Relaxed structures from a DFT study of interstitial Pd in As2Te3 (C2/m)

They can include metastable forms and reference structures, such as a clean host or a free molecule. Learned potentials proposed many of the starting structures, and made any amorphous part.

A periodic cell (40 As, 1 Pd and 60 Te atoms, charge +4), relaxed in r2SCAN+rVV10:
101
Lattice="-14.6132 0 -0.0479 -6.4507 10.0542 -9.9761 -6.4507 -10.0542 -9.9761" pbc="T T T"
Te -14.719 -0.059 -19.828
As -17.213 -0.068 -18.703
Te -19.915 0.029 -17.244
Te -12.714 2.035 -17.246
Te -12.669 -1.996 -17.135
Te -23.784 -0.005 -16.751
Te -16.357 -1.936 -16.667
Te -15.569 1.683 -16.378
Pd -17.467 3.529 -16.356
As -18.81 -1.912 -15.653
As -11.567 -3.997 -15.59
As -11.609 -0.002 -15.647
As -19.333 2.035 -15.589
As -11.717 4.095 -15.632
As -22.364 -1.98 -14.396
As -22.338 1.966 -14.366
As -14.901 -3.952 -14.204
As -14.756 3.992 -14.215
As -14.794 0.047 -14.125
Te -17.331 3.914 -13.567
Te -10.235 -6.004 -13.41
Te -17.417 -3.917 -13.371
Te -17.324 0.077 -13.375
Te -10.274 5.986 -13.39
Te -10.203 -1.981 -13.326
Te -10.185 1.969 -13.341
Te -21.353 -4.02 -12.926
Te -21.26 -0.009 -12.863
Te -21.298 4.016 -12.926
Te -13.996 -6.071 -12.803
Te -13.933 6.119 -12.748
Te -13.796 2.043 -12.62
Te -13.836 -2.136 -12.514
As -9.235 -8.127 -11.604
As -9.257 -3.978 -11.459
As -9.249 7.98 -11.526
As -16.608 -5.971 -11.435
As -9.274 0.051 -11.38
As -9.304 4.011 -11.43
As -16.593 6.043 -11.382
As -16.563 -1.969 -11.337
As -16.535 2.008 -11.297
Te -11.845 -8.101 -10.463
Te -19.179 -6.002 -10.436
Te -19.155 -1.957 -10.383
Te -19.098 2.046 -10.374
Te -19.158 6.006 -10.399
Te -11.862 -4.11 -10.287
Te -11.801 0.029 -10.279
Te -11.822 4.061 -10.284
Te -11.805 8.103 -10.322
Te -8.288 -6.091 -9.757
Te -15.669 -8.012 -9.684
Te -8.332 -2.025 -9.669
Te -8.302 2.057 -9.676
Te -8.302 6.053 -9.743
Te -15.696 8.043 -9.714
Te -15.707 -4.018 -9.623
Te -15.636 0.045 -9.58
Te -15.629 4.083 -9.606
As -10.805 -6.18 -8.917
As -18.19 -8.041 -8.762
As -18.279 -4.024 -8.653
As -18.271 8.076 -8.678
As -10.862 -1.945 -8.594
As -18.241 0.019 -8.607
As -18.197 4.084 -8.607
As -10.821 6.093 -8.608
As -10.815 2.117 -8.544
Te -6.294 -3.978 -7.169
Te -13.67 -5.922 -7.072
Te -13.492 -1.908 -7.09
Te -6.209 0.052 -7.147
Te -13.437 2.102 -7.098
Te -6.187 4.068 -7.13
Te -13.445 6.128 -7.127
Te -17.434 -6.06 -6.707
Te -17.347 -2.024 -6.702
Te -17.29 2.041 -6.673
Te -9.913 4.103 -6.652
Te -17.3 6.092 -6.698
Te -9.924 0.005 -6.646
Te -9.956 -3.994 -6.526
As -5.188 -1.976 -5.657
As -12.454 -3.853 -5.556
As -12.358 0.103 -5.594
As -5.117 2.068 -5.603
As -12.352 4.127 -5.62
As -16.005 -0.041 -4.601
As -15.995 4.044 -4.564
As -15.996 -4.108 -4.501
As -8.636 -2.07 -4.408
As -8.643 2.031 -4.43
Te -11.071 -2.008 -3.36
Te -3.791 -0.005 -3.441
Te -11.079 2.051 -3.413
Te -14.914 1.987 -3.067
Te -14.92 -2.056 -3.048
Te -7.587 0.018 -2.924
As -10.186 -0.008 -1.533
Te -12.744 -0.007 -0.479

A periodic cell (40 As and 60 Te atoms), relaxed in r2SCAN+rVV10:
100
Lattice="-14.6132 0 -0.0479 -6.4507 10.0542 -9.9761 -6.4507 -10.0542 -9.9761" pbc="T T T"
Te -14.805 0.003 -19.658
As -17.333 0.002 -18.558
Te -12.654 -2.001 -17.103
Te -19.942 0.005 -17.101
Te -12.652 2.019 -17.12
Te -23.757 0.003 -16.656
Te -16.414 -2.012 -16.622
Te -16.42 2.004 -16.621
As -11.563 -4.002 -15.577
As -18.85 -2.003 -15.595
As -11.584 0.01 -15.602
As -18.856 2.012 -15.599
As -11.579 4.027 -15.602
As -15.088 -4.029 -14.365
As -22.412 -2.014 -14.396
As -22.417 1.997 -14.39
As -15.099 4.006 -14.36
As -15.07 -0.011 -14.344
Te -10.256 -6.019 -13.34
Te -17.526 -4.023 -13.348
Te -10.237 -2 -13.327
Te -17.517 -0.002 -13.344
Te -10.241 2.007 -13.322
Te -17.536 4.015 -13.338
Te -10.255 6.023 -13.324
Te -14.007 -6.038 -12.855
Te -21.332 -4.026 -12.907
Te -14.003 -2.017 -12.85
Te -21.324 -0.006 -12.889
Te -21.335 4.01 -12.899
Te -14.024 6.025 -12.861
Te -14.013 2.006 -12.84
As -9.332 -8.051 -11.401
As -16.612 -6.047 -11.407
As -9.321 -4.027 -11.397
As -16.616 -2.02 -11.404
As -9.317 -0.008 -11.384
As -16.624 2.002 -11.402
As -9.324 4.003 -11.394
As -16.621 6.018 -11.41
As -9.333 8.022 -11.402
Te -19.16 -6.033 -10.358
Te -11.862 -8.042 -10.303
Te -11.85 -4.019 -10.295
Te -19.157 -2.005 -10.345
Te -11.849 -0.004 -10.294
Te -19.166 2.009 -10.336
Te -11.857 4.018 -10.296
Te -19.169 6.027 -10.341
Te -11.866 8.036 -10.3
Te -15.66 -8.052 -9.675
Te -8.348 -6.038 -9.686
Te -15.653 -4.025 -9.67
Te -8.346 -2.019 -9.668
Te -15.659 -0.004 -9.669
Te -8.35 2.014 -9.656
Te -15.66 4.025 -9.672
Te -8.353 6.036 -9.675
Te -15.663 8.047 -9.677
As -18.206 -8.041 -8.621
As -10.882 -6.031 -8.582
As -18.198 -4.025 -8.619
As -10.879 -1.999 -8.571
As -18.202 0.011 -8.611
As -10.884 2.027 -8.57
As -18.205 4.043 -8.606
As -10.883 6.045 -8.574
As -18.208 8.06 -8.618
Te -13.485 -6.03 -7.127
Te -6.198 -4.018 -7.132
Te -13.484 -2.004 -7.121
Te -6.191 0.014 -7.105
Te -13.484 2.022 -7.115
Te -6.191 4.035 -7.1
Te -13.486 6.041 -7.117
Te -17.3 -6.045 -6.679
Te -17.292 -2.021 -6.665
Te -17.283 2.014 -6.659
Te -17.289 6.045 -6.674
Te -9.963 -4.031 -6.631
Te -9.966 0 -6.626
Te -9.963 4.023 -6.638
As -12.404 -4.013 -5.62
As -5.121 -2.005 -5.61
As -12.405 0.008 -5.609
As -5.107 2.024 -5.587
As -12.4 4.032 -5.61
As -15.985 -4.037 -4.432
As -8.664 -2.021 -4.399
As -15.999 -0.009 -4.448
As -8.641 2.005 -4.391
As -15.984 4.016 -4.442
Te -11.098 -2.01 -3.369
Te -3.816 -0.002 -3.361
Te -11.082 2.016 -3.372
Te -14.9 -2.024 -2.937
Te -7.572 -0.011 -2.882
Te -14.899 2.004 -2.944
As -10.171 -0.009 -1.434
Te -12.719 0.003 -0.377

A periodic cell (40 As, 1 Pd and 60 Te atoms, charge +1, atomic moments summing to 0.7 μB), relaxed in r2SCAN+rVV10:
101
Lattice="-14.6132 0 -0.0479 -6.4507 10.0542 -9.9761 -6.4507 -10.0542 -9.9761" pbc="T T T"
Te -14.793 0.009 -19.701
As -17.363 -0.046 -18.671
Te -12.645 -2.001 -17.168
Te -19.962 0.015 -17.176
Te -12.628 2.043 -17.146
Te -16.445 -2.01 -16.71
Te -23.734 0.006 -16.73
Te -16.413 2.011 -16.656
As -11.557 -4.01 -15.66
As -18.881 -2 -15.68
As -11.561 0.012 -15.66
As -18.867 2.016 -15.672
As -11.559 4.056 -15.623
As -15.093 -4.035 -14.466
As -22.401 -2.02 -14.453
As -15.095 -0.005 -14.462
As -15.118 3.993 -14.507
As -22.397 1.953 -14.434
Te -17.536 -4.02 -13.456
Te -10.237 -6.021 -13.404
Te -10.23 -2.011 -13.401
Te -17.535 0 -13.446
Te -10.237 1.997 -13.387
Te -17.53 4.037 -13.436
Te -10.319 6.046 -13.374
Te -14.03 -6.036 -12.956
Te -14.032 1.999 -12.956
Te -21.337 4.016 -12.998
Te -21.324 -4.015 -12.937
Te -14.038 -2.023 -12.926
Te -21.321 -0.027 -12.929
Te -14.042 6.018 -12.948
As -9.35 -8.06 -11.472
As -16.629 -6.067 -11.54
As -9.332 -4.039 -11.465
As -16.593 -2.02 -11.536
As -9.335 -0.01 -11.462
As -16.626 2.022 -11.534
As -9.348 4.016 -11.468
As -16.572 6.025 -11.522
As -9.076 8.041 -11.492
Te -19.202 -6.117 -10.508
Te -19.191 -2.014 -10.479
Te -19.203 2.084 -10.501
Te -11.864 -8.039 -10.385
Te -11.856 -4.02 -10.356
Te -11.859 -0.001 -10.361
Te -11.863 4.02 -10.375
Te -19.162 6.029 -10.428
Te -11.862 8.051 -10.382
Te -15.647 -8.04 -9.784
Te -8.35 -6.054 -9.756
Te -15.695 -4.034 -9.785
Te -15.689 -0.001 -9.783
Te -8.35 2.03 -9.755
Te -15.642 4.018 -9.777
Te -15.624 8.044 -9.759
Te -8.343 -2.018 -9.73
Te -8.337 6.029 -9.722
As -18.207 -8.111 -8.761
As -18.272 -4.056 -8.821
As -18.273 0.045 -8.816
As -18.195 4.108 -8.755
As -10.86 -1.994 -8.663
As -10.904 6.102 -8.692
As -18.152 8.052 -8.673
As -10.876 -6.036 -8.645
As -10.876 2.041 -8.643
Te -13.495 -6.017 -7.2
Te -6.233 -4.045 -7.176
Te -13.495 -2.004 -7.158
Te -6.228 0.031 -7.184
Te -13.488 2.01 -7.194
Te -6.171 4.007 -7.167
Te -13.509 6.033 -7.192
Te -17.42 -2.016 -6.98
Te -17.281 6.03 -6.757
Te -17.249 -6.014 -6.71
Te -9.961 -4.027 -6.701
Te -9.951 0.002 -6.705
Te -17.248 1.988 -6.72
Te -9.957 4.024 -6.7
As -12.395 -4.025 -5.683
As -5.164 -2.009 -5.7
As -12.379 0.02 -5.682
As -5.11 1.997 -5.653
As -12.401 4.035 -5.691
Pd -15.507 -2.038 -5.179
As -16.192 -4.338 -4.674
As -16.195 0.28 -4.674
As -8.653 -2.022 -4.492
As -8.66 2.015 -4.521
As -15.947 4.06 -4.477
Te -11.082 1.993 -3.473
Te -11.089 -2.015 -3.432
Te -3.871 -0.013 -3.391
Te -7.591 -0.005 -2.968
Te -14.89 1.994 -3.046
Te -14.678 -1.978 -2.709
As -10.118 -0.025 -1.542
Te -12.711 0.011 -0.448

A periodic cell (40 As, 1 Pd and 60 Te atoms, charge +3, atomic moments summing to 0.7 μB), relaxed in r2SCAN+rVV10:
101
Lattice="-14.6132 0 -0.0479 -6.4507 10.0542 -9.9761 -6.4507 -10.0542 -9.9761" pbc="T T T"
Te -14.799 -0.007 -19.64
As -17.348 0.012 -18.538
Te -12.648 -2.002 -17.12
Te -19.921 0.019 -17.076
Te -12.679 2.03 -17.122
Te -23.766 0.012 -16.682
Te -16.399 -2.025 -16.631
Te -16.417 1.978 -16.563
As -11.583 -4.013 -15.597
As -18.832 -2.031 -15.599
As -11.589 0.025 -15.606
As -11.63 4.063 -15.603
As -18.851 1.976 -15.532
As -15.072 -4.042 -14.37
As -22.411 -2.027 -14.424
As -15.058 -0.014 -14.38
As -22.417 1.986 -14.418
As -15.043 4.012 -14.381
Te -17.515 -4.023 -13.368
Te -17.485 4.022 -13.357
Te -10.195 6.038 -13.392
Te -10.236 -6.033 -13.343
Te -10.236 -2.023 -13.35
Te -17.504 -0.038 -13.327
Te -10.24 2.009 -13.339
Te -13.992 -6.041 -12.851
Te -21.328 -4.035 -12.933
Te -21.338 -0.03 -12.915
Te -21.263 3.937 -12.864
Te -13.979 6.026 -12.862
Te -14.004 -2.027 -12.848
Te -13.985 1.984 -12.845
As -9.318 -8.082 -11.412
As -16.595 -6.12 -11.436
As -9.294 -4.036 -11.435
As -16.603 -1.953 -11.422
As -9.328 0.008 -11.427
As -16.56 2.046 -11.404
As -9.321 4.009 -11.381
As -16.598 6.027 -11.425
As -9.313 8.039 -11.362
Te -19.173 -6.043 -10.423
Te -19.183 -2.008 -10.424
Te -19.165 2.031 -10.405
Te -19.161 6.032 -10.38
Te -11.845 -8.02 -10.291
Te -11.83 -4.021 -10.297
Te -11.858 -0.016 -10.304
Te -11.848 4.025 -10.329
Te -11.844 8.06 -10.316
Te -15.663 -8.05 -9.653
Te -8.324 -6.041 -9.678
Te -8.328 -1.997 -9.692
Te -15.66 0.011 -9.664
Te -8.352 2.015 -9.69
Te -15.648 4.033 -9.669
Te -8.334 6.021 -9.661
Te -15.643 8.031 -9.663
Te -15.66 -4.029 -9.564
As -18.31 -4.007 -8.771
As -18.251 -8.093 -8.692
As -18.239 0.081 -8.707
As -10.817 -6.007 -8.612
As -10.823 -2.006 -8.626
As -10.9 2.033 -8.587
As -18.216 4.059 -8.627
As -10.877 6.047 -8.586
As -18.212 8.04 -8.621
Te -13.473 -5.912 -7.061
Te -6.24 -4.012 -7.148
Te -6.219 -0.021 -7.119
Te -13.469 2.035 -7.104
Te -6.198 4.011 -7.137
Te -13.469 6.045 -7.141
Te -13.481 -2.073 -7.04
Pd -15.535 -4.023 -6.762
Te -17.325 -6.115 -6.698
Te -17.297 -1.951 -6.723
Te -17.297 1.978 -6.711
Te -9.948 4.03 -6.662
Te -17.312 6.027 -6.712
Te -9.848 -4.01 -6.607
Te -9.953 0.042 -6.607
As -5.154 -2.058 -5.619
As -12.378 0.081 -5.576
As -5.123 2.002 -5.625
As -12.377 4.073 -5.621
As -12.238 -3.993 -5.517
As -8.597 -2.025 -4.412
As -15.953 0.005 -4.427
As -8.603 1.987 -4.398
As -15.963 4.003 -4.446
As -15.823 -4.018 -4.259
Te -11.039 -1.989 -3.385
Te -3.775 -0.005 -3.354
Te -11.05 2.046 -3.355
Te -14.796 -1.936 -2.872
Te -7.536 -0.003 -2.862
Te -14.877 2.022 -2.927
As -10.106 -0.041 -1.41
Te -12.717 -0.018 -0.42

A periodic cell (40 As, 1 Pd and 60 Te atoms, charge +2), relaxed in r2SCAN+rVV10:
101
Lattice="-14.6132 0 -0.0479 -6.4507 10.0542 -9.9761 -6.4507 -10.0542 -9.9761" pbc="T T T"
Te -14.856 0.084 -19.721
As -17.365 -0.041 -18.571
Te -12.664 -1.919 -17.182
Te -19.948 -0.043 -17.104
Te -12.613 1.994 -17.054
Te -16.39 -2.021 -16.606
Te -23.648 0.076 -16.605
Te -16.436 1.976 -16.632
As -11.795 -4.004 -15.639
As -18.842 -2.05 -15.584
As -11.548 -0.034 -15.584
As -18.88 1.979 -15.579
As -11.553 4.031 -15.585
As -22.504 -1.609 -14.753
As -15.036 -4.023 -14.411
As -22.408 2.18 -14.447
As -15.083 3.992 -14.383
As -15.04 -0.017 -14.336
Pd -8.866 -4.402 -13.604
Te -10.206 -1.981 -13.451
Te -10.901 -6.089 -13.415
Te -17.52 -4.026 -13.412
Te -17.529 3.996 -13.362
Te -17.505 0.002 -13.341
Te -10.218 2.029 -13.308
Te -10.211 6.048 -13.333
Te -21.315 0.122 -13.051
Te -20.861 -4.015 -12.868
Te -13.965 -2.03 -12.861
Te -21.297 4.109 -12.894
Te -13.995 5.991 -12.885
Te -14.119 -6.075 -12.817
Te -13.993 1.996 -12.832
As -9.504 -8.1 -11.488
As -16.671 -5.994 -11.458
As -16.594 -1.968 -11.398
As -9.262 0.056 -11.424
As -16.579 1.98 -11.388
As -9.306 4.066 -11.398
As -16.591 6.005 -11.441
As -9.32 8.031 -11.402
As -9.239 -4.119 -11.112
Te -19.225 -6.052 -10.354
Te -19.128 -1.975 -10.372
Te -19.152 2.035 -10.352
Te -19.133 6.059 -10.365
Te -11.939 -8.114 -10.281
Te -11.813 -4.065 -10.348
Te -11.805 -0.019 -10.329
Te -11.826 4.02 -10.293
Te -11.846 7.999 -10.321
Te -15.644 -8.009 -9.712
Te -15.648 -4.028 -9.713
Te -8.25 -2.074 -9.696
Te -15.64 -0.01 -9.66
Te -8.309 2.009 -9.693
Te -8.326 6.067 -9.662
Te -15.619 8.001 -9.688
Te -8.346 -6.152 -9.61
Te -15.659 4.005 -9.649
As -18.186 -7.901 -8.676
As -18.169 8.032 -8.676
As -18.196 -3.927 -8.629
As -10.879 -2.012 -8.582
As -10.844 2.016 -8.59
As -18.207 3.97 -8.612
As -10.846 6.028 -8.553
As -10.908 -6.117 -8.503
As -18.248 0.053 -8.543
Te -6.257 -0.084 -7.273
Te -6.202 -4.082 -7.179
Te -13.408 -2.05 -7.171
Te -13.444 1.972 -7.152
Te -6.26 4.023 -7.169
Te -13.473 -6.053 -7.104
Te -13.478 6.008 -7.118
Te -17.275 -5.991 -6.681
Te -17.354 -1.995 -6.7
Te -9.905 -0.042 -6.668
Te -9.943 -4.072 -6.63
Te -17.335 2.06 -6.643
Te -9.911 3.989 -6.647
Te -17.384 5.932 -6.416
As -5.246 -2.004 -5.723
As -12.358 -4.04 -5.568
As -12.35 -0.022 -5.632
As -12.379 3.992 -5.638
As -5.128 2.174 -5.509
As -15.927 -3.963 -4.422
As -8.614 -2.053 -4.438
As -15.91 0.041 -4.396
As -8.672 1.962 -4.427
As -15.215 4.056 -4.364
Te -11.048 -2.039 -3.402
Te -3.788 -0.021 -3.398
Te -11.114 1.938 -3.376
Te -14.846 -1.966 -2.917
Te -7.539 -0.031 -2.92
Te -14.862 1.95 -2.77
As -10.091 -0.007 -1.439
Te -12.639 -0.046 -0.342

A periodic cell (40 As, 1 Pd and 60 Te atoms, charge +4), relaxed in r2SCAN+rVV10:
101
Lattice="-14.6132 0 -0.0479 -6.4507 10.0542 -9.9761 -6.4507 -10.0542 -9.9761" pbc="T T T"
Te -14.717 -0.051 -19.797
As -17.215 -0.063 -18.676
Te -19.933 0.024 -17.255
Te -12.683 2.046 -17.188
Te -12.666 -2.016 -17.12
Te -23.779 -0.007 -16.725
Te -16.378 -1.941 -16.648
Te -15.558 1.731 -16.446
Pd -17.479 3.555 -16.374
As -18.857 -1.927 -15.672
As -11.555 -4.024 -15.573
As -11.607 -0.029 -15.622
As -19.329 2.031 -15.607
As -11.618 4.096 -15.552
As -22.404 -1.95 -14.433
As -22.371 2.001 -14.388
As -14.929 -3.957 -14.257
As -14.805 0.044 -14.167
As -14.76 3.998 -14.216
Te -17.336 3.913 -13.568
Te -10.244 -6.011 -13.417
Te -17.436 -3.939 -13.369
Te -17.336 0.069 -13.385
Te -10.275 5.999 -13.392
Te -10.236 -1.976 -13.335
Te -10.218 1.988 -13.333
Te -21.364 -3.993 -12.957
Te -21.286 0.009 -12.895
Te -21.306 4.025 -12.939
Te -13.993 -6.054 -12.823
Te -13.934 6.117 -12.73
Te -13.868 -2.126 -12.577
Te -13.819 2.034 -12.624
As -9.235 -8.106 -11.591
As -16.609 -5.939 -11.456
As -9.251 -3.97 -11.469
As -9.233 8.004 -11.487
As -16.578 -1.959 -11.384
As -9.289 0.047 -11.379
As -9.311 4.012 -11.427
As -16.617 6.039 -11.389
As -16.56 1.99 -11.334
Te -11.844 -8.096 -10.444
Te -19.174 -5.995 -10.424
Te -19.159 -1.982 -10.379
Te -19.12 2.025 -10.383
Te -19.17 6 -10.388
Te -11.853 -4.098 -10.275
Te -11.817 0.014 -10.274
Te -11.827 4.061 -10.287
Te -11.801 8.107 -10.305
Te -8.27 -6.075 -9.772
Te -15.657 -8.017 -9.699
Te -8.331 -2.021 -9.673
Te -8.314 2.048 -9.675
Te -8.301 6.041 -9.713
Te -15.699 8.036 -9.733
Te -15.679 -4.012 -9.644
Te -15.644 0.03 -9.616
Te -15.64 4.072 -9.624
As -10.789 -6.161 -8.917
As -18.17 -8.031 -8.756
As -18.269 8.073 -8.674
As -18.239 -4.025 -8.647
As -10.863 -1.971 -8.585
As -18.242 -0.003 -8.623
As -18.197 4.057 -8.61
As -10.816 6.07 -8.592
As -10.831 2.08 -8.546
Te -13.676 -5.928 -7.071
Te -6.248 -4.011 -7.133
Te -13.484 -1.915 -7.074
Te -6.2 0.025 -7.139
Te -13.451 2.089 -7.107
Te -6.183 4.031 -7.098
Te -13.462 6.11 -7.145
Te -17.352 -6.046 -6.686
Te -17.319 -2.014 -6.694
Te -17.268 2.021 -6.673
Te -17.29 6.075 -6.701
Te -9.93 0.008 -6.643
Te -9.925 4.085 -6.648
Te -9.946 -3.985 -6.532
As -5.168 -2.003 -5.646
As -12.364 0.107 -5.586
As -5.097 2.029 -5.589
As -12.369 4.108 -5.62
As -12.428 -3.827 -5.522
As -16.004 -0.027 -4.584
As -16.009 4.056 -4.589
As -16.001 -4.08 -4.514
As -8.614 -2.055 -4.382
As -8.631 2.042 -4.439
Te -11.078 -1.991 -3.38
Te -3.791 -0.018 -3.411
Te -11.074 2.06 -3.42
Te -14.911 2.013 -3.066
Te -14.91 -2.043 -3.025
Te -7.577 0.03 -2.913
As -10.176 0.025 -1.515
Te -12.732 0.013 -0.464

A periodic cell (40 As, 1 Pd and 60 Te atoms), relaxed in r2SCAN+rVV10:
101
Lattice="-14.6132 0 -0.0479 -6.4507 10.0542 -9.9761 -6.4507 -10.0542 -9.9761" pbc="T T T"
Te -14.803 -0.003 -19.657
As -17.366 -0.062 -18.634
Te -12.663 -2.011 -17.118
Te -19.973 0.003 -17.117
Te -12.645 2.007 -17.103
Te -16.44 -2.014 -16.658
Te -23.739 -0.008 -16.676
Te -16.41 1.996 -16.619
As -11.572 -4.016 -15.611
As -18.884 -2.015 -15.63
As -11.572 -0.01 -15.61
As -18.864 1.999 -15.613
As -11.56 4.027 -15.589
As -15.109 3.993 -14.455
As -15.085 -4.034 -14.41
As -22.39 -2.017 -14.404
As -15.085 -0.008 -14.412
As -22.358 1.962 -14.383
Te -10.22 -6.024 -13.36
Te -17.534 -4.026 -13.399
Te -10.225 -2.014 -13.355
Te -17.533 -0.009 -13.398
Te -10.212 1.993 -13.357
Te -17.536 4.021 -13.394
Te -10.252 6.026 -13.359
Te -14.017 -6.039 -12.902
Te -21.309 -4.005 -12.875
Te -14.019 -2.019 -12.875
Te -21.306 -0.034 -12.873
Te -14.016 1.998 -12.906
Te -21.308 3.99 -12.909
Te -14.033 6.019 -12.908
As -16.628 -6.057 -11.469
As -16.609 -2.016 -11.464
As -16.626 2.016 -11.472
As -16.592 6.028 -11.469
As -9.098 8.041 -11.48
As -9.332 -8.064 -11.436
As -9.326 -4.042 -11.413
As -9.325 0.007 -11.412
As -9.325 4.032 -11.436
Te -11.859 -8.05 -10.35
Te -19.19 -6.097 -10.439
Te -19.182 -2.02 -10.409
Te -19.188 2.06 -10.439
Te -19.162 6.021 -10.371
Te -11.844 -4.031 -10.319
Te -11.842 -0.008 -10.318
Te -11.852 4.016 -10.348
Te -11.873 8.035 -10.34
Te -15.653 -8.047 -9.72
Te -8.348 -6.052 -9.69
Te -15.686 -4.031 -9.715
Te -8.33 -2.015 -9.676
Te -15.685 0 -9.715
Te -8.342 2.027 -9.69
Te -15.649 4.015 -9.722
Te -8.343 6.035 -9.683
Te -15.639 8.038 -9.698
As -18.212 -8.104 -8.691
As -18.257 -4.068 -8.722
As -18.259 0.042 -8.725
As -18.202 4.076 -8.688
As -10.903 6.091 -8.658
As -10.866 -6.065 -8.597
As -10.829 -2.014 -8.613
As -10.861 2.042 -8.597
As -18.162 8.042 -8.625
Te -13.488 -6.032 -7.139
Te -6.226 -4.055 -7.135
Te -13.471 -2.015 -7.11
Te -6.228 0.026 -7.14
Te -13.48 2.004 -7.133
Te -6.193 4.022 -7.133
Te -13.517 6.021 -7.141
Te -17.417 -2.014 -6.876
Te -17.268 -6.048 -6.695
Te -9.929 -4.046 -6.653
Te -9.925 0.007 -6.654
Te -17.269 2.009 -6.697
Te -17.288 6.033 -6.703
Te -9.953 4.026 -6.643
As -12.366 -4.035 -5.627
As -5.168 -2.013 -5.64
As -12.361 0.01 -5.625
As -5.113 2.004 -5.623
As -12.405 4.03 -5.632
Pd -15.403 -2.03 -5.131
As -16.091 -4.336 -4.648
As -16.086 0.288 -4.634
As -8.657 -2.022 -4.453
As -8.655 2.016 -4.477
As -15.914 4.056 -4.41
Te -11.098 -2.019 -3.395
Te -3.806 -0.006 -3.38
Te -11.082 1.995 -3.421
Te -7.583 -0.01 -2.928
Te -14.859 2.033 -2.935
Te -14.696 -1.997 -2.635
As -10.137 -0.013 -1.487
Te -12.711 0.002 -0.395

A periodic cell (20 As, 1 Pd and 30 Te atoms, charge +2), relaxed in r2SCAN+rVV10 with forces of up to 0.16 eV/Å left:
51
Lattice="-0.8559 0 9.9521 7.3066 -10.0542 0.0239 7.3066 10.0542 0.0239" pbc="T T T"
Te 5.499 -6.02 0.302
Te 5.267 -2.016 0.295
Te 5.547 1.855 0.348
Te 5.398 5.994 0.419
Te 12.675 0.034 0.475
As 2.673 -2.042 1.428
As 10.12 -0.016 1.438
As 2.911 1.901 1.429
As 10.133 -4.089 1.54
As 10.306 4.012 1.472
Pd 7.379 -1.714 1.851
Te 6.979 0.749 2.506
Te 7.645 -8.051 2.841
Te 7.5 -4.189 2.829
Te 7.49 7.988 2.81
Te 7.75 4.062 2.996
Te 3.854 -3.944 3.309
Te 3.856 3.968 3.272
Te 3.617 -0.021 3.358
Te 11.29 2.051 3.418
Te 10.879 -2.103 3.538
As 8.317 -2.106 4.125
As 1.173 -0.065 4.303
As 8.711 6.137 4.356
As 8.902 -6.382 4.534
As 8.974 2.329 4.591
As 5.17 -6.073 5.556
As 5.166 -2.062 5.621
As 12.634 -0.053 5.729
As 5.147 2.036 5.655
As 5.401 6.05 5.74
Te 2.593 2.029 6.502
Te 9.938 4.011 6.513
Te 2.698 -2.012 6.569
Te 10.155 -0.076 6.645
Te 10.182 -4.035 6.665
Te 6.284 -7.998 7.072
Te 6.19 -4.041 7.089
Te 6.168 0.024 7.079
Te 6.294 3.948 7.162
Te 6.395 8.031 7.236
As 3.503 -0.142 8.512
As 10.911 1.88 8.539
As 3.636 -4.066 8.646
As 3.472 4.259 8.565
As 11.024 -1.998 8.722
Te 8.317 -5.958 9.625
Te 0.992 -0.006 9.617
Te 8.439 -1.974 9.662
Te 8.466 1.973 9.658
Te 8.363 5.916 9.68

A periodic cell (40 As, 1 Pd and 60 Te atoms, charge +2), relaxed in r2SCAN+rVV10:
101
Lattice="-14.6132 0 -0.0479 -6.4507 10.0542 -9.9761 -6.4507 -10.0542 -9.9761" pbc="T T T"
Te -14.798 0.05 -19.662
As -17.363 0.024 -18.545
Te -12.612 -1.974 -17.155
Te -19.915 0.003 -17.126
Te -12.57 1.943 -17.01
Te -23.666 -0.011 -16.708
Te -16.408 2.019 -16.654
Te -16.397 -1.987 -16.634
As -11.514 -3.877 -15.605
As -18.838 -1.995 -15.591
As -11.482 -0.065 -15.589
As -18.843 2.007 -15.597
As -11.312 3.695 -15.384
As -15.097 -4.011 -14.398
As -22.396 -2.013 -14.408
As -15.051 -0.001 -14.398
As -22.335 2.023 -14.415
As -15.049 4.025 -14.411
Te -10.323 -6.05 -13.453
Te -17.554 -3.99 -13.375
Te -17.504 0.015 -13.385
Te -10.249 1.997 -13.447
Te -17.502 4.011 -13.4
Te -10.207 -1.969 -13.29
Te -10.18 5.989 -13.295
Te -14.052 -6.048 -12.912
Te -21.358 -4.059 -12.93
Te -13.994 -2.007 -12.885
Te -21.308 0.031 -12.885
Te -13.97 2.025 -12.889
Te -21.268 4.038 -12.936
Te -14 6.046 -12.905
As -9.369 -8.126 -11.453
As -16.598 2.035 -11.482
As -16.58 6.05 -11.465
As -16.669 -6.026 -11.432
As -16.642 -2.035 -11.433
As -9.351 4.239 -11.421
As -9.282 8.116 -11.364
As -9.31 -4.093 -11.35
As -9.341 -0.096 -11.348
Te -19.193 -6.059 -10.356
Te -19.205 -2.002 -10.352
Te -19.115 2.059 -10.396
Te -19.128 6.028 -10.378
Te -11.89 -8.071 -10.341
Te -11.908 -4.053 -10.33
Te -11.889 0.015 -10.296
Te -11.837 4.049 -10.308
Te -11.839 8.049 -10.328
Te -15.663 -8.055 -9.761
Te -15.629 8.067 -9.765
Te -8.364 -6.056 -9.671
Te -15.716 -4.028 -9.691
Te -8.484 -2.069 -9.662
Te -15.738 0.003 -9.659
Te -15.612 4.053 -9.735
Te -8.335 6.049 -9.654
Te -8.219 1.919 -9.529
As -18.186 -8.095 -8.66
As -18.247 0.041 -8.692
As -18.12 4.094 -8.652
As -18.158 8.077 -8.672
As -10.917 -6.067 -8.597
As -18.232 -4.111 -8.57
As -10.899 6.08 -8.57
As -11.104 -2.051 -8.52
As -10.864 1.996 -8.507
Pd -6.465 -1.756 -8.024
Te -6.737 0.705 -7.375
Te -13.491 -6.068 -7.156
Te -13.468 6.066 -7.152
Te -6.274 -4.234 -7.083
Te -13.571 -2.037 -7.108
Te -13.49 2.049 -7.143
Te -6.129 4.203 -7.064
Te -17.193 -6.084 -6.727
Te -10.02 -4.035 -6.671
Te -17.221 2.047 -6.657
Te -17.214 6.09 -6.679
Te -17.432 -2.077 -6.607
Te -10.078 -0.026 -6.592
Te -9.968 4.036 -6.627
As -5.356 -2.15 -5.824
As -12.448 -4.062 -5.611
As -12.418 4.046 -5.611
As -12.499 0.02 -5.547
As -4.972 2.339 -5.516
As -15.911 -4.004 -4.476
As -8.664 -2.018 -4.458
As -15.984 -0.019 -4.475
As -8.731 2.026 -4.47
As -15.998 3.99 -4.54
Te -11.114 -2.036 -3.427
Te -11.168 2.02 -3.414
Te -3.796 -0.059 -3.349
Te -14.849 -2.006 -2.961
Te -7.608 0.008 -2.971
Te -14.919 2.009 -2.994
As -10.174 -0.001 -1.522
Te -12.719 -0.018 -0.411
